compound; space group; case; theory; remark; result; experiment
CuAl7; R-3m, #166; -; LDA; -; density of states within about 0.2 eV of the Fermi energy 0.372 states/eV per atom; -
CuCrS2; R3m, #160; -; MACE-MPA-0 (machine-learned potential); -; V/N 16.7 Å³ per atom; volume 16.35 Å³/atom (300 K, diffraction)
Ge2Sb2Se5; P-3m1, #164; two-dimensional structure, 1 layer; rSCAN; -; conduction band minimum below the vacuum level 4.60 eV; -
rutile TiO2(001) surface; -; 7.3 Å film; PBE; doubtful: it includes the strain energy of another functional's geometry; surface formation energy 1.60 J/m2; TiO2 (rutile, P42/mnm): mean surface energy 2.2 J/m² (surface enthalpy)
Ba3B6Sn2O16; P-1, #2; -; PBEsol; doubtful; directionally averaged hole effective mass (harmonic mean) 4.831 m₀; -
TiV2WO10; Pmn2_1, #31; -; PBE; doubtful; directionally averaged hole effective mass (harmonic mean) 2.238 m₀; -
Ba2SrPt3Sb3; R32, #155; -; PBE; -; bulk modulus K 58 GPa; -
AlB2N3; Cm; (010) surface, 6.6 Å film; PBE; -; surface formation energy 1.34 J/m2; -
ZrTiSi2; -; slab cut parallel to the (100) plane, about 8 Å thick (on the ordered crystal's own axes); WC; -; electron work function 3.77 eV; -
Sc4InN5(100) surface; I4/m, #87; 3.6 Å film; PBE; -; "mean NN distance 2.118 Å; slab thickness d between the centres of the outermost atoms 3.078 Å; min. internuclear distance 2.087 Å"; -
NaLiNb2O6; R3, #146; -; MACE-MPA-0 (machine-learned potential); -; V/N 12.0 Å³ per atom; -
In; Im-3m, #229; substitutional Ag atom (Ag_In), 1 in 32; PBE; doubtful; density of states within about 0.4 eV of the Fermi energy 0.463 states/eV per atom; -
Bi4I3Br; Cm; -; MACE-MPA-0+D3(BJ) (machine-learned potential); -; "Hill-averaged shear modulus GH 6.90 GPa; Hill Young's modulus EH 18.07 GPa; highest phonon frequency at q = 0 for the cell used in the calculation 129.3 cm-1; mixing energy relative to BiI and BiBr in the C2/m structure 1.271 meV/atom; ν (Hill average) 0.310"; -
Hf2ZrCN2; Pm, #6; -; PBEsol; -; calculated band gap Eg 0.00 eV; -
Sn2Pt2Se3S5; -; two-dimensional structure; PET-OMAD-S (machine-learned potential); -; E_mix (reference: SnPtS4 and SnPtSe4 sheets of the same type) 13.53 meV/atom; -
CuAu-ordered Ga2AsP; -; -; HSE06; -; calculated band gap Eg 1.70 eV; Ga2AsP (alloy, F-43m): band gap 2.0 eV (300 K)